Computed values

## W3Zn2CdMg6 [Fmmm]
AM05 results
remark: doubtful: it includes the strain energy of another functional's geometry
ΔH_f: 0.6 eV/atom

## SrCd3Ga [I4mm]
r²SCAN results
ΔH_f: -0.3 eV/atom

## WTiGe [P4/nmm, tetragonal]
GGA-PBEsol results
remark: doubtful: the cell is unstable against strain in DFT
elastic stiffness constant C11: 196.2 GPa
elastic stiffness constant C12: 229.9 GPa
elastic stiffness constant C13: 153.3 GPa
elastic stiffness constant C33: 330.8 GPa
elastic stiffness constant C44: -70.53 GPa

## Sr4CaS5 [I4/mmm]
HSE results
remark: without LO-TO splitting
ω_max(Γ): 292 cm⁻¹

## GaInSbAs [Pm, monoclinic]
r²SCAN results
calculated energy gap: 0.0 eV

## SnGeO4 [Pmmm, orthorhombic]
DD-r2SCANH results
calculated energy gap: 3.9 eV

## HgNa2Cl2Br2 [C2, monoclinic]
GGA-PBEsol results
remark: without LO-TO splitting
ω_max(Γ): 216 cm⁻¹

## BaCuGa [P-6m2], on the lattice of BaPdGa
HISS results
calculated energy gap: 0.0 eV

## Cd3PbSe3S [Cm, monoclinic]
LAK results
remark: doubtful: it includes the strain energy of another functional's geometry
ΔH_f: -0.8 eV/atom

## Pd6FeCoAg4 [I4/mmm]
r2SCAN+rVV10 results
remark: not the ground state
ΔH_f: -0.1 eV/atom

## Sn2SeTe [R-3m, rhombohedral]
LDA results
remark: doubtful: it includes the strain energy of another functional's geometry
ΔH_f: -0.3 eV/atom

## AgIrCu2 [P4/mmm, tetragonal]
HSE03 results
frequency of the lowest Γ-point optical mode (negative values denote imaginary frequencies): 22.92 cm⁻¹

## K2Cs2OBr2 [I4/mmm, tetragonal]
GGA-PBEsol results
average electron effective mass: 0.36 m_0

## Zn3CdSSe2Te [Cm]
GGA-PBEsol results
directionally averaged hole effective mass (harmonic mean): 0.212 m_0
VRH shear modulus G: 24.08 GPa
isotropic Young's modulus in the Voigt–Reuss–Hill (VRH) scheme: 63.64 GPa
highest zone-center phonon frequency of the computed cell: 304.4 cm⁻¹
ΔE_mix vs. Cm Zn4SSe2Te and Cm Cd4SSe2Te: 9.048 meV atom⁻¹
ν_VRH: 0.322

## InScS2 [P63/mmc, hexagonal], (0001) in-plane biaxial strain of -3%
HSE results
calculated energy gap: 0.9 eV

## ZnHg2BeTe4 [R3m, rhombohedral]
GGA-PBEsol results
frequency of the lowest Γ-point optical mode (negative values denote imaginary frequencies): 18.20 cm⁻¹

## HgZn3Se4 [Amm2, orthorhombic]
PET-MAD-S 1.6 (machine-learned potential) results
highest zone-center phonon frequency of the computed cell: 217.9 cm⁻¹
ΔE_mix vs. P42/mnm HgSe and P42/mnm ZnSe: 20.84 meV atom⁻¹

## MgTiRhGa [F-43m]
GW (G₀W₀@r2SCAN) results
calculated energy gap: 1.2 eV

## GeSi5N8 [F-43m, cubic], uniaxially strained by +0.8% along [111]
RS-DDH results
calculated lowest direct bandgap: 5.145 eV

## Ag2FeVS4 [Amm2], on the lattice of Ag2FeSnS4
rev-vdW-DF2 results
net magnetization: 0.1 Bohr magnetons per atom

## ScAgSe2 [P-421m]
PET-OMAD-S (machine-learned potential) results
B_0: 62 GPa

## Hg2Cd3STe4 [R3m, rhombohedral]
PET-OMAD-S+D3(BJ) (machine-learned potential) results
frequency of the lowest Γ-point optical mode (negative values denote imaginary frequencies): 14.58 cm⁻¹

## Pb2SeTe [P3m1, trigonal], P = 0.5 GPa
LDA results
calculated lowest direct bandgap: 0.772 eV
measured: PbSe0.5Te0.5 (alloy, Fm-3m) at ambient pressure: band gap 0.3 eV (300 K, optical gap)

## Hf2S3Te [P3m1, trigonal]
TPSS results
density of electronic states g(E) within roughly 0.2 eV on either side of the Fermi level: 0.230 states/eV per atom

## ZnMg4Se5 [I4/m, tetragonal]
WC results
frequency of the lowest Γ-point optical mode (negative values denote imaginary frequencies): 41.58 cm⁻¹

## chalcopyrite cadmium silicon diarsenide
PET-OMat-S+D3(BJ) (machine-learned potential) results
volume: 24 Å^3/atom

## Sn2YIn [P4/mmm, tetragonal]
HSE results
volume: 25 Å^3/atom

## TlNaTe2 [P-4m2, tetragonal]
r²SCAN results
ΔH_f: -0.5 eV/atom

## InKCl3 [R3, rhombohedral], (0001) in-plane biaxial strain of -1%
evGW0@r2SCAN results
calculated lowest direct bandgap: 4.918 eV

## Al3Ga4N7 [R3m, rhombohedral]
GGA-PBEsol results
average electron effective mass: 0.23 m_0

## AlGa5N2As4 [P3m1, trigonal]
r²SCAN results
calculated energy gap: 0.0 eV

## GaInB2Sb4 [Amm2, orthorhombic]
GGA-PBEsol results
volume: 24 Å^3/atom